## MnGa4 (Pnnm)
r²SCAN+SOC results
remark: not the ground state
D(E) averaged from about 0.2 eV below to about 0.2 eV above EF: 0.372 states/eV per atom
largest local spin magnetic moment μ_spin: 3.771 Bohr magnetons
magnitude of the largest atomic orbital magnetic moment: 0.010 Bohr magnetons
experiment: MnGa4 (cubic PtHg4 type, Im-3m): ordered moment 0.8 μB (for Mn, 1.5 K, neutron powder diffraction)

## Al4NP2As (#6)
PET-MAD-S 1.6 (machine-learned potential) results
remark: without LO-TO splitting
maximum zone-center phonon frequency (no LO-TO splitting): 617 1/cm

## ilmenite-type MgSnO3 (R-3)
HSE06+BSE results
n_BSE(589 nm): 1.998

## Cs2SnCd2Te4 (#12), in the Rb2SnCd2Te4 lattice
DFT-PBEsol results
calculated energy gap: 0.81 eV

## La2YScO6 (P1)
hybrid DFT (HSE06) results
calculated energy gap: 5.78 eV

## rhodium aluminide (#131)
PBEsol+DMFT results
max. long-lived d moment (PM state): 0.066 Bohr magnetons
maximum short-time (τ = 0) d-shell moment: 1.183 Bohr magnetons
QP mass enhancement: 1.126

## Mg3CdO4 (#44)
PET-MAD-S 1.6+D3(BJ) (machine-learned potential) results
VRH shear modulus G: 50.86 GPa
isotropic Young's modulus in the Voigt–Reuss–Hill (VRH) scheme: 135.4 GPa
Poisson's ratio (Hill): 0.331
isotropic aggregate VP: 6.828 km s⁻¹
transverse acoustic velocity vT in polycrystalline form: 3.432 km s⁻¹
θD from the mean sound velocity: 500.7 K

## BiSc3In2N6 (#156)
DFT (LDA) results
harmonic average of the effective mass of holes over crystal directions: 0.554 mₑ